compound; space group; case; functional; remark; atomic volume [Å³ per atom]; lab value
orthorhombic Lu₄AsTe₃; Cmmm; external pressure of 1.5 GPa; PET-OMAD-S (machine-learned potential); doubtful: it relaxed to a cell whose proportions differ from the given one's by over 8%; 25.4; -
TiC; P-6m2; -; WC; -; 10.6; TiC (Fm-3m): volume = 10.13 Å³/atom (diffraction)
WAu5; P-62m; -1.2% biaxial strain in the (0001) plane; r2SCAN meta-GGA; -; 16.9; -
CsPdO6Br; P312; -; SevenNet-l3i5 (machine-learned potential); -; 17.5; -
monoclinic AsSe₂; C2; -; r2SCAN+D3(BJ); -; 26.4; -
tetragonal Ag₂InGaTe₄; I4̄2m; -; r2SCAN meta-GGA; -; 32.3; -
hexagonal PtGe; P6₃/mmc; -; r2SCAN meta-GGA; -; 17.1; PtGe (Pnma): volume = 16.14 Å³/atom (diffraction)
In4Sb2Se9; Cm; -; DFT-LDA; -; 25.2; -
hexagonal W₂Fe₃As; P6₃/mmc; -; r2SCAN meta-GGA; doubtful; 13.1; -
rhombohedral CdSn₃S₃Te; R3m; -; DFT (PBEsol); -; 30.3; -
orthorhombic Co₂Ge; Pnma; uniaxially strained by +0.8% along [010]; DFT (PBEsol); -; 11.1; -
tetragonal TaNb₉; P4/mmm; -1% (001) biaxial strain; GFN1-xTB (tight binding); -; 18.6; -
trigonal Zn₈S₅Se₂Te; P3m1; -1.5% (0001) biaxial strain; PET-OMAD-S (machine-learned potential); -; 20.6; -
FeAl2B2; P4/mbm; -; optB86b-vdW; -; 9.6; -
tetragonal LaCdIn₂Al₄; P4/mmm; -; SevenNet-0 (machine-learned potential); -; 23.8; -
orthorhombic Al₄PAs₃; Amm2; -; GFN1-xTB (tight binding); -; 21.5; -
tetragonal Hf₂Cu₂GaSiAs₂; P4̄m2; -; HSE06 hybrid DFT; -; 16.2; -
isoferroplatinum (FePt₃); -; uniaxially strained by -0.8% along [111]; DFT (PBEsol); not the ground state; 14.3; unstrained FePt3 (Pm-3m): volume = 14.42 Å³/atom (diffraction)
orthorhombic RbK₃I₄; Cmmm; -; DFT (PBEsol); -; 44.5; -
tetragonal PbB₂Se₄; I422; -; HSE06 hybrid DFT; -; 22.3; -
tetragonal NdAs₂O₄Cl; P4/mmm; -; DFT (PBEsol); -; 14.0; -
trigonal LiAg₂TlSe₂; P3̄m1; -; r2SCAN meta-GGA; -; 22.9; -
rhombohedral In₄GaSb₅; R3̄m; -; r2SCAN meta-GGA; -; 27.3; -
Au4CuBi4; I-42m; at 2 GPa; DFT (PBEsol); -; 23.1; -